Computed values

Q: What does r2SCAN give for NbCu₃BaO₅ (space group No. 1)?
A: The average volume per atom is 14.2 A^3/atom.

Q: What does r²SCAN+rVV10 give for Mn3AlAs3 (space group C2221)?
A: The largest local moment is 4.15 μB and the magnetisation μ_0M is 0.00 T.

Task: estimate the r2SCAN result for Ti₆Ge (space group No. 11).
Answer: magnetic moment per atom 0.00 μ_B/atom

Task: estimate the r2SCAN result for SiB₂O₅ (space group No. 55).
Answer: shear elastic modulus 190 GPa and E-modulus 463 GPa

Task: estimate the r²SCAN+rVV10 result for Cu₃SF (space group No. 198).
Answer: enthalpy of formation -0.60 eV atom⁻¹

Task: estimate the the relaxation of a second structure type (r²SCAN) result for GaPtTi (space group No. 194).
Answer: ΔE_g^DFT (initial phase → half-Heusler) 0.00 eV and volume change on transformation to the half-Heusler structure 17.0 %

Q: What does r²SCAN+rVV10 give for InSb-I?
A: The enthalpy of formation is -0.20 eV atom⁻¹.
In the lab, it shows a formation enthalpy of -30.5 kJ/mol.

Q: What does r2SCAN give for Ni₉Ba (space group No. 147) (remark: the magnetic order is undecided)?
A: The magnetic moment per atom is 0.64 μ_B/atom.

Task: estimate the r2SCAN result for AlFeCu₂Se₄ (space group No. 121).
Answer: average volume per atom 21.4 A^3/atom

Q: What does r²SCAN+rVV10 give for IrP₂O₅ (space group No. 1)?
A: The average volume per atom is 12.1 A^3/atom.

Q: What does diffusion Monte Carlo on cohesion (with LDA's fixed nodes, against r²SCAN+rVV10) give for anti-Ruddlesden–Popper Ca4As2O (space group I4/mmm)?
A: The cohesive energy correction ΔE_coh from diffusion quantum Monte Carlo is -0.35 eV atom⁻¹.

Q: What does r2SCAN give for AlMn₃C (space group No. 221)?
A: The calculated E_gap is 0.00 eV.

Task: estimate the HSE06 result for BiTiOsO6 (space group P1).
Answer: average volume per atom 14.9 A^3/atom

Task: estimate the r2SCAN result for Ba3Sb2P4 (space group P21).
Answer: magnetic moment per atom 0.00 μ_B/atom

Q: What does vdW-DF3-opt2 give for CuAgSb₂Te₂S₂ (space group No. 6)?
A: The enthalpy of formation is -0.14 eV atom⁻¹.

Task: estimate the r2SCAN result for HfSi₆ (space group No. 63).
Answer: enthalpy of formation -0.18 eV atom⁻¹

Q: What does r²SCAN+rVV10 give for NiMg₃Sb (space group No. 176)?
A: The average volume per atom is 20.9 A^3/atom.

Task: estimate the r2SCAN result for Al₄Au₃Sr (space group No. 123).
Answer: average volume per atom 20.1 A^3/atom

Q: What does r²SCAN+rVV10 give for the (001) surface of Zn6Mn2As2Te5 (space group I-4m2)?
A: The surface energy per unit area is 0.59 J/m2.

Q: What does r2SCAN give for Ti3SbN3 (space group P4/mmm) (no spin)?
A: The bulk modulus B_0 is 161 GPa.

Task: estimate the G0W0 from HSE06 with spin-orbit coupling result for InHgSe (space group No. 166).
Answer: signed inversion gap at the G0W0 level (negative when bands are inverted) 1.25 eV, G0W0 class margin 1.25 eV and lasting inversion energy E_inv at the G_0W_0 level 1.25 eV

Q: What does r²SCAN+rVV10 give for Fe₂Cd₂Mg₅S₁₀ (space group No. 164)?
A: The largest local moment is 3.40 μB, the magnetisation μ_0M is 0.00 T and the E(lowest non-FM order) − E(FM) is -376 meV per magnetic atom.

Q: What does r2SCAN give for Hf₂B (space group No. 140)?
A: The ρ is 12.85 g/cm3, the formation energy ΔE_cp relative to the most competing phases is 195 meV per atom, the crystal binding energy relative to isolated atoms is 6.65 eV atom⁻¹ and the DOS at E_F is 0.79 per eV per atom.

Q: What does spin-polarised G0W0 from HSE06 (with r²SCAN+U's spin-orbit coupling added) give for CuMnC₂O₆ (space group No. 12)?
A: The exchange splitting of the conduction band minimum from G0W0 on top of HSE06 including spin-orbit coupling is 2.47 eV, the G0W0(HSE06) quasiparticle gap including SOC is 4.16 eV and the separation between the CBM and the lowest empty d state in spin-orbit-corrected one-shot GW starting from HSE06 is 0.00 eV.